Computed values

- GaRuLa2O6 [No. 87]: MACE-MPA-0 (machine-learned potential) E_form -2.5 eV/atom
- Ga2HgAs2 [No. 65]: LDA (remark: doubtful) density of states within about 0.2 eV of the Fermi energy 0.388 states/eV per atom
- bcc antimony: PBEsol volume per atom 26 A^3/atom [experiment: Sb (R-3m): volume 29.99 Å³/atom (78 K, diffraction)]
- Tl3AsSe2S [No. 8], pressurized to 4 GPa: PW91 calculated band gap Eg 0.0 eV
- Hg6SeS2Te3 [No. 157]: PBE volume per atom 32 A^3/atom
- ordered MoS1.25Se0.25Te0.5 [No. 8], ε_biax = +0.75% in the (100) plane: PBE0@PBE calculated lowest direct band-gap energy E_dir 1.807 eV
- Pb3ZrHf2O9 [Pmm2]: PBEsol E_form -2.5 eV/atom
- RbGeI3 [Pm-3m], at 1.5 GPa: PBE lattice parameter a 5.845 Å, theoretical density 4.480 g/cm3, mean NN distance 3.165 Å, shortest Ge–X distance (X in the first shell) 2.923 Å, maximum distance from Ge to its first-shell neighbors 2.923 Å, relative volume change -6.799 % [experiment: RbGeI3 (Pm-3m) at ambient pressure: a = 5.994 Å (diffraction)]
- ZrZnCe2O6 [No. 225]: SevenNet-0 (machine-learned potential) lowest optical-branch frequency at the BZ center (negative for an imaginary mode) -291.7 1/cm
- Co2CsF5 [No. 74]: r2SCAN maximum local spin moment 2.750 μ_B
- YScSi2O7 [No. 5]: PBEsol average electron effective mass 1.83 m0
- ScInGa2O6 [R3]: SevenNet-0+D3(BJ) (machine-learned potential) E_form -2.3 eV/atom
- YSc2N3 [No. 71]: LDA bulk elastic modulus 205 GPa
- Mn2Ba2Sb2O [No. 194], ε_biax = -1% in the (0001) plane: PBEsol (0001) out-of-plane strain 0.850 %
- MoO3 (molybdenum trioxide) [No. 63], +1.2% uniaxial deformation along [001]: rev-vdW-DF2 (remark: doubtful: the gap is so narrow that the bands may be crossed or inverted) calculated band gap Eg 0.0 eV [experiment: unstrained MoO3 (orthorhombic alpha-MoO3, Pnma): band gap 3.2 eV]
- Ti2PbBaO6 [No. 25]: PBEsol calculated lowest direct band-gap energy E_dir 2.162 eV
- ordered Si0.75Ge0.25O2 [No. 5]: HSE06@PBE calculated band gap Eg 6.6 eV
- eta2-CuAl, +1.5% uniaxial deformation along [001]: EAM (force field) strain energy Es 1.155 meV per atom, axial stress under uniaxial loading (tensile positive) 1.876 GPa
- Ag6GaAlF12 [R-3m]: PBEsol average electron effective mass 0.50 m0
- Al2S3 (aluminum sulfide) [No. 167], ε_biax = +1.5% in the (0001) plane: PBE (0001) out-of-plane strain -0.853 %
- Al2Si2O7 [No. 227], pressurized to 6 GPa: PBEsol lattice parameter a 8.953 Å, theoretical density 4.112 g/cm3, mean NN distance 1.793 Å, average of the 2 shortest interatomic distances from the Al site 1.938 Å [experiment: Al2Si2O7 (metakaolinite) at ambient pressure: density 2.6 g/cm³ (298 K)]
- PbSnCa4O8 [No. 10], ε_biax = -2% in the (100) plane: PBE calculated band gap Eg 2.0 eV
- Ni7PdGe4Si4 [No. 6], ε_biax = +1.5% in the (001) plane: MACE-MPA-0 (machine-learned potential) volume per atom 13 A^3/atom
- FePbCO4 [No. 64]: PBE+U maximum local spin moment 3.750 μ_B
- W6Ta [No. 69], ε_biax = +1% in the (010) plane: PBEsol calculated band gap Eg 0.0 eV
- LaBiAl2O6 [R32]: PBEsol lowest optical-branch frequency at the BZ center (negative for an imaginary mode) -59.06 1/cm
- WIn6O12 [No. 148], -1% uniaxial deformation along [11-20]: r2SCAN calculated band gap Eg 2.7 eV
- PbSi4C3Ge2 [R3m], at 6 GPa: LDA volume per atom 14 A^3/atom
- ordered Hg0.2Zn0.8S [No. 119]: PET-MAD-S 1.6 (machine-learned potential) isotropic shear modulus μ (Hill approximation) 27.96 GPa, modulus of elasticity (Hill average) 74.12 GPa, elastic constant C11 116.5 GPa, elastic constant C12 35.02 GPa, elastic constant C13 59.48 GPa, elastic constant C33 96.58 GPa
- HgCd2SeTe2 [No. 119]: MACE-MPA-0 (machine-learned potential) volume per atom 35 A^3/atom
- CsTlPtCl3Br3 [R3m]: PBEsol volume per atom 29 A^3/atom
- Pt3TeSSe4 [No. 8]: r2SCAN density of states within about 0.2 eV of the Fermi energy 0.217 states/eV per atom